Calculated properties

Compound, Space group, System, Functional, Remark, Result, measured
Rb2NiTe2, Immm, strained +3% in shear between [100] and [010], HSEsol, -, computed band gap 1.29 eV, -
PbHgSSe, P4/mmm, -, DFT (PBEsol), -, V/N 24.4 Å³/atom, -
TiSnO4, P-3m1, at p = 2 GPa, DFT (PBE), -, computed band gap 2.39 eV, -
ScInN2, R-3m, +0.75% uniaxial strain along [0001], DFT (PBE), -, a-axis lattice constant 3.278 angstrom; c 15.87 angstrom; volumetric mass density 6.334 g/cm³; mean nearest-neighbor separation 2.289 angstrom; d_min(Sc–first shell) 2.267 angstrom; first-shell Sc bond distance (max.) 2.267 angstrom, -
MgZn5O6, P3m1, cell parameters taken from CdZn5O6, DFT (LDA), -, electron band mass 0.16 mₑ, -
Al3B5Sb8, Pm, -, HSE06+D3(BJ), -, computed band gap 0.00 eV, -
Mo2SSe3, P3m1, -, GW (G₀W₀@PBE), -, computed band gap 1.16 eV, -
Hf4AlN3, P63/mmc, "ε_biax = +1% in the (0001) plane, all other strains zero", DFT (PBEsol), -, density of electronic states g(E) within roughly 0.4 eV on either side of the Fermi level 0.228 states/eV per atom; energy relative to the unstrained structure 3.991 meV/atom; average in-plane stress (tensile positive) 4.846 GPa, -
L10 iron palladium, P4/mmm, -, DFT (r2SCAN), -, V/N 13.7 Å³/atom, -
iron (Fe), I4/mmm, -, DFT (r2SCAN), -, V/N 11.4 Å³/atom, "Fe (Im-3m): volume 11.77 Å³/atom (300 K, diffraction)"
Hf3CN2, P-3m1, -, DFT (PBEsol), -, computed band gap 0.00 eV, -
Ge2SSe, Pmn21, -, DFT (PBE), doubtful, electron band mass 0.32 mₑ, -